Simulation summary

ScNi3B [Pm-3m]
functional: DFT (r2SCAN)
E_form: -0.41 eV atom⁻¹

Ba3Sc2WO9 (barium scandium tungsten oxide) [No. 164]
functional: hybrid DFT (HSE06)
E_form: -3.13 eV atom⁻¹

2H-tungsten ditelluride
functional: r²SCAN+D4
E_form: -0.09 eV atom⁻¹
experimental value: WTe2 (Pmn21): formation enthalpy = -38 kJ/mol (single crystal, 298.15 K, fluorine combustion calorimetry)

CaAl2Se4 [R-3m]
functional: HSE06+D3
E_form: -1.27 eV atom⁻¹

BaPt2Sb2 (barium platinum antimonide) [No. 12]
functional: DFT (r2SCAN)
E_form: -0.90 eV atom⁻¹

Tl4Al3Ge3O12I [No. 218]
functional: DFT (r2SCAN)
E_form: -2.00 eV atom⁻¹

NaHfRuH6 (sodium hafnium ruthenium hydride) [No. 146]
functional: DFT (r2SCAN)
E_form: -0.29 eV atom⁻¹

NiAs-type NiBi [P63/mmc]
functional: DFT (r2SCAN)
E_form: 0.02 eV atom⁻¹
experimental value: formation enthalpy = -7.4 kJ/mol (298.15 K, solution calorimetry in liquid Bi)